Calculations on K5P4U (#36) with DFT-PBE yield a formation energy of -0.27 eV per atom. Calculations on K<sub>2</sub>CrP<sub>2</sub> (Ibam, orthorhombic) with r²SCAN+rVV10 yield a density of 2.40 g/cm³, an energy above competing phases of 27 meV/atom and a cohesive energy of 3.02 eV/atom. Calculations on lithium aluminum disulfide (R-3m, rhombohedral) with r²SCAN+rVV10 yield a magnetic moment of 0.00 μB per atom. Calculations on (HClO)(Cl2O) (P21) with hybrid DFT (HSE06) yield a calculated least direct gap of 3.52 eV. Calculations on antimony telluride iodide (P3m1, trigonal) with hybrid DFT (HSE06) yield a calculated band gap of 1.23 eV. Experiment gives SbTeI (phase not stated) an optical gap of 1.28 eV (in the basal plane, E perpendicular to c). Calculations on Y3Co2In4 (P-6) with DFT (r2SCAN) yield a largest atomic moment of 1.32 μB, a magnetisation of 0.05 T, a size of the spin polarisation at Fermi level of 33 % and a lead of parallel spins over the best other order of -29 meV per magnetic atom. With hybrid DFT (HSE06), we obtain for potassium fluoroberyllate (Fd-3m, cubic) a calculated band gap of 8.27 eV. With PBE force theorem, Monte Carlo, we obtain for MgMnCl<sub>4</sub> (Fdd2, orthorhombic) (transition: Néel) a Néel temperature by the force theorem of 114 K. Calculations on CsLaCd<sub>2</sub>Te<sub>4</sub> (P3m1, trigonal) with mBJ yield a calculated band gap in mBJ of 2.07 eV. With DFT (r2SCAN), we obtain for Na<sub>2</sub>ZrS<sub>3</sub> (Imm2, orthorhombic) a volume of 21.1 Å³ per atom. With r²SCAN+U+rVV10, we obtain for GaMo2O6V (#146) a magnetic moment of 0.00 μB per atom. Calculations on dinickel boride (Fddd, orthorhombic) with DFT (r2SCAN) yield a volume of 8.5 Å³ per atom. As measured, Ni2B (I4/mcm) has a volume of 8.82 Å³/atom (diffraction).